Simulation summary

According to DFT-PBEsol, Cd₃S₄Se₄Zn₅ (space group P1) has an a-axis length of 3.989 angstrom, a lattice parameter b of 6.955 angstrom and a c of 13.74 angstrom. Experimentally, LiBC (P63/mmc) has a = 2.75, c = 7.054 Å (Rietveld refinement of powder diffraction). At the DFT-PBE level, lithium borocarbide (space group P6₃/mmc) shows an a-axis length of 2.746 angstrom, a c of 7.024 angstrom, a crystal density of 2.154 g/cm³, a ⟨d_NN⟩ of 1.846 angstrom and a shortest nearest-neighbor distance of 1.586 angstrom. According to DFT-PBE, Ti substituting for Zr (6-fold site) in ZrWN2 (space group P-6) (16.7% Ti) has an a-axis length of 5.262 angstrom, a c of 5.835 angstrom, a doped-site bond distance d_avg, averaged over the 6 nearest neighbours of 2.178 angstrom and an atomic volume change ΔΩ/Ω_0 of -1.799 %. According to DFT-PBEsol, Ge3Si (space group C2/m) has an a-axis length of 14.75 angstrom, a lattice parameter b of 3.959 angstrom, a c of 6.853 angstrom, a crystal density of 4.611 g/cm³, a ⟨d_NN⟩ of 2.416 angstrom and a β angle of the conventional unit cell of 117.7 degrees. At the DFT-PBE level, Bi_{Si} (site 5 of 5) in ordered Ge₀.₅Si₂.₅N₄ (space group Pm) (on 1 of 15 sublattice sites) shows an a-axis length of 7.895 angstrom, a lattice parameter b of 3.017 angstrom, a c of 7.838 angstrom, a doped-site bond distance d_avg, averaged over the 4 nearest neighbours of 2.132 angstrom and an atomic volume change ΔΩ/Ω_0 of 3.777 %. According to DFT-PBEsol, Pd_{Au} in AuIrTi₆ (space group Pm3̄) (on 1 of 4 sublattice sites) has an a-axis length of 4.989 angstrom, a doped-site bond distance d_avg, averaged over the 12 nearest neighbours of 2.782 angstrom and an atomic volume change ΔΩ/Ω_0 of -0.324 %. According to DFT-PBE, CN₂Ta₃ (space group Amm2) has an a-axis length of 2.935 angstrom, a lattice parameter b of 9.233 angstrom and a c of 5.222 angstrom. In the lab, Zr0.5Ti0.5O2 (orthorhombic, Pbcn) shows a density of 5.15 g/cm³ (theoretical density from unit cell). At the DFT-PBE level, ordered Zr₀.₅Ti₀.₅O₂ (space group Pmn2₁) shows an a-axis length of 3.933 angstrom, a lattice parameter b of 6.281 angstrom, a c of 9.355 angstrom, a crystal density of 2.918 g/cm³, a ⟨d_NN⟩ of 1.900 angstrom and a shortest nearest-neighbor distance of 1.803 angstrom. When AgBa2Si3 (Fddd) is measured, a = 8.613, b = 14.927, c = 19.639 Å (diffraction, on the paper's own axes). At the DFT-PBE level, AgBa₂Si₃ (space group Fddd) shows an a-axis length of 8.644 angstrom, a lattice parameter b of 14.98 angstrom and a c of 19.84 angstrom. At the rev-vdW-DF2 level, Sb substituting for Te (next to 3 Ta) in TaWTe4 (space group P-6m2) (25% Sb) shows an a-axis length of 3.470 angstrom, a c of 14.72 angstrom, a doped-site bond distance d_avg, averaged over the 3 nearest neighbours of 2.969 angstrom and an atomic volume change ΔΩ/Ω_0 of -3.095 %. According to DFT-PBEsol, Ni₄O₈SiTi (space group F4̄3m) has an a-axis length of 8.147 angstrom. At the DFT-PBE level, Ni_{Mn} (site 1 of 2) in Mn₂O₄Sr (space group C2/c) (on 1 of 8 sublattice sites) shows an a-axis length of 8.388 angstrom, a lattice parameter b of 9.812 angstrom, a c of 6.001 angstrom, a doped-site bond distance d_avg, averaged over the 4 nearest neighbours of 1.846 angstrom and an atomic volume change ΔΩ/Ω_0 of -0.503 %. According to rev-vdW-DF2, GePbSnTe₄ (space group R3m) has an a-axis length of 4.293 angstrom, a c of 41.01 angstrom, a crystal density of 6.917 g/cm³, a ⟨d_NN⟩ of 2.998 angstrom and an average layer spacing d_avg of 13.67 angstrom. According to DFT-PBEsol, As substituting for O (site 4 of 4) in BaSrTi2O6 (space group Pm) (1 in 18) has an a-axis length of 3.896 angstrom, a lattice parameter b of 8.565 angstrom, a c of 4.011 angstrom, a doped-site bond distance d_avg, averaged over the 2 nearest neighbours of 2.462 angstrom and an atomic volume change ΔΩ/Ω_0 of 9.112 %. At the DFT-PBE level, HfMoP (space group P6̄2m) shows an a-axis length of 6.929 angstrom, a c of 3.417 angstrom, a crystal density of 10.71 g/cm³, a ⟨d_NN⟩ of 2.577 angstrom and a shortest nearest-neighbor distance of 2.446 angstrom. At the DFT-PBEsol level, P_{Ge} (next to 2 Ge and 2 Sn) in ordered Sn₀.₅Ge₀.₅ (space group Pm) (6.25% P substitution) shows an a-axis length of 6.054 angstrom, a lattice parameter b of 4.363 angstrom, a c of 8.605 angstrom, a doped-site bond distance d_avg, averaged over the 4 nearest neighbours of 2.556 angstrom and an atomic volume change ΔΩ/Ω_0 of -0.309 %. At the DFT-PBEsol level, As₂Br₃Ca₆Cl₃ (space group P4̄m2) shows an a-axis length of 5.775 angstrom, a c of 11.53 angstrom, a crystal density of 3.179 g/cm³, a ⟨d_NN⟩ of 2.849 angstrom and an average nearest-neighbor distance around Cl (CN = 4) of 2.858 angstrom. At the DFT-PBEsol level, cesium silver antimony iodide (space group P4/mmm) shows an a-axis length of 5.895 angstrom, a c of 12.06 angstrom, a crystal density of 4.979 g/cm³, a ⟨d_NN⟩ of 3.148 angstrom and an average nearest-neighbor distance around Cs (CN = 12) of 4.217 angstrom. At the DFT-PBEsol level, Ga5AlAs6 (space group P3m1) shows an a-axis length of 4.010 angstrom and a c of 19.82 angstrom. At the DFT-PBEsol level, ScAlP2 (space group P3m1) shows an a-axis length of 4.001 angstrom, a c of 6.616 angstrom, a crystal density of 2.423 g/cm³, a ⟨d_NN⟩ of 2.412 angstrom and a shortest nearest-neighbor distance of 2.367 angstrom. According to PBE+D3(BJ), CuSnO2 (space group P4mm) has an a-axis length of 3.859 angstrom, a c of 4.060 angstrom, a crystal density of 5.885 g/cm³, a ⟨d_NN⟩ of 2.035 angstrom and an average layer spacing d_avg of 4.059 angstrom. Measurements on Ni2SiO4 (Fd-3m) find a = 8.043 Å (γ (spinel), 296 K, X-ray diffraction). According to DFT-PBEsol, Ni2SiO4 (space group Fd-3m) has an a-axis length of 8.022 angstrom. According to DFT-PBE, Ga substituting for Cd in CdO (space group F-43m) (1 in 16) has an a-axis length of 5.118 angstrom, a doped-site bond distance d_avg, averaged over the 4 nearest neighbours of 1.909 angstrom and an atomic volume change ΔΩ/Ω_0 of -2.085 %. At the DFT-r2SCAN level, In_{Hg} in ordered Hg₀.₅Zn₀.₅S (space group P6₃mc) (on 1 of 8 sublattice sites) shows an a-axis length of 3.975 angstrom, a c of 13.35 angstrom, a doped-site bond distance d_avg, averaged over the 4 nearest neighbours of 2.498 angstrom and an atomic volume change ΔΩ/Ω_0 of 1.026 %. According to PBE+D3(BJ), Sb_{Se} in ordered AlSe₀.₅S₀.₅ (space group P6̄m2) (-2.25% biaxial strain in the (0001) plane, 1/8 doping) has an a-axis length of 3.555 angstrom, a c of 16.51 angstrom, a doped-site bond distance d_avg, averaged over the 3 nearest neighbours of 2.671 angstrom and an atomic volume change ΔΩ/Ω_0 of 1.742 %. According to DFT-PBEsol, Li_{Zn} in GaInTe₄Zn (space group I4̄) (on 1 of 5 sublattice sites) has an a-axis length of 5.978 angstrom, a c of 12.06 angstrom, a doped-site bond distance d_avg, averaged over the 4 nearest neighbours of 2.734 angstrom and an atomic volume change ΔΩ/Ω_0 of -0.403 %. According to DFT-r2SCAN, Te substituting for Cl in monoclinic KO3Cl (space group P21/m) (1 in 8) has an a-axis length of 4.634 angstrom, a lattice parameter b of 5.673 angstrom, a c of 6.963 angstrom, a doped-site bond distance d_avg, averaged over the 3 nearest neighbours of 1.831 angstrom and an atomic volume change ΔΩ/Ω_0 of 2.494 %. According to DFT-PBE, L10 GaMn has an a-axis length of 2.709 angstrom, a c of 3.657 angstrom, a crystal density of 7.713 g/cm³, a ⟨d_NN⟩ of 2.648 angstrom and a shortest nearest-neighbor distance of 2.648 angstrom. At the DFT-PBE level, PdNi7Ge4Si4 (space group Pm) shows an a-axis length of 5.814 angstrom, a lattice parameter b of 3.399 angstrom, a c of 10.81 angstrom and a β angle of the conventional unit cell of 90.07 degrees. At the DFT-PBEsol level, C_{F} in vanadium(II) fluoride (space group P4₂/mnm) (+0.5% biaxial strain in the (001) plane, 1/16 doping) shows an a-axis length of 4.756 angstrom, a c of 3.159 angstrom, a doped-site bond distance d_avg, averaged over the 3 nearest neighbours of 1.880 angstrom and an atomic volume change ΔΩ/Ω_0 of -2.212 %. According to DFT-PBEsol, ordered IrGe₀.₂₅Si₀.₇₅ (space group Pmc2₁) (remark: doubtful) has an a-axis length of 3.321 angstrom. At the DFT-PBE level, Sb_{As} (next to 4 Ga) in AlAs₄Ga₂In (space group R3m) (on 1 of 16 sublattice sites) shows an a-axis length of 4.162 angstrom, a c of 40.83 angstrom, a doped-site bond distance d_avg, averaged over the 4 nearest neighbours of 2.635 angstrom and an atomic volume change ΔΩ/Ω_0 of 1.572 %.